Calculated properties

Co1 Ni1 Pt2 Si4 (Pm, No. 6), +1.5% equibiaxial strain in (001) by r²SCAN → DOS within ~0.2 eV of EF 0.285 states/eV per atom
NaAlGe (P4/nmm) by PW91 → DOS within ~0.2 eV of EF 0.138 states/eV per atom
Mg2 O3 Zn1 (P-3m1, No. 164), -0.8% equibiaxial strain in (0001) by PBEsol → strain-induced change in total energy 1.571 meV/atom, direction-averaged in-plane stress σip (positive for tension) -3.064 GPa
wurtzite BP (P63mc), +3% uniaxial strain along [11-20] by LDA (remark: without LO-TO splitting) → ω_max(Γ) 807 cm⁻¹ [expt.: unstrained BP (zinc blende, F-43m): highest zone-centre phonon 794 cm⁻¹ (300 K, Raman scattering)]
Cd2 Se2 Te1 Zn1 (P3m1, No. 156) by PET-OMAD-S (machine-learned potential) → bulk modulus 50 GPa
Ba4 Na1 O1 Sb3 (I4/mcm, No. 140) by PBEsol (remark: without LO-TO splitting) → ω_max(Γ) 302 cm⁻¹
NaCl-type rubidium bromide, under 1 GPa by LDA → volume 35.5 Å³/atom [expt.: RbBr (Fm-3m) at ambient pressure: volume 40.65 Å³/atom (diffraction)]
C1 Ge3 (P3m1, No. 156) by PBE → theoretical density 5.370 g cm⁻³, ⟨dNN⟩ 2.167 Å, cell parameter a 3.664 Å, c 12.23 Å, ⟨dNN⟩ (C site, 4-fold coordination) 2.150 Å
Ba4 O12 Sn1 Zr3 (Im-3m, No. 229) by PBE → calculated energy gap 3.27 eV
Co2 Ni1 Pt1 (Cmmm, No. 65), -2.25% [001] uniaxial strain by PBE → DOS within ~0.2 eV of EF 1.014 states/eV per atom, Fermi velocity averaged over the Fermi surface 3.413 10⁵ m/s, spin polarization P close to the Fermi level -65.23 %, largest on-site spin moment 1.722 μB
cubic strontium titanate (Pm-3m, No. 221), +1% [111] uniaxial strain by LDA → cell parameter a 3.861 Å, theoretical density 5.295 g cm⁻³, ⟨dNN⟩ 2.088 Å, distance from titanium to the closest atom in its first coordination shell 1.930 Å, maximum first-shell bond length around titanium 1.930 Å, mean lateral strain ε_lat -0.250 % [expt.: unstrained SrTiO3 (cubic perovskite, Pm-3m): a = 3.905 Å (single crystal, XRD); unstrained SrTiO3 (perovskite, Pm-3m): density 5.12 g/cm³ (from unit-cell volume)]
Al1 Ga1 O6 Sc2 (P-6m2, No. 187), under 12 GPa by HSE06 → calculated energy gap 5.63 eV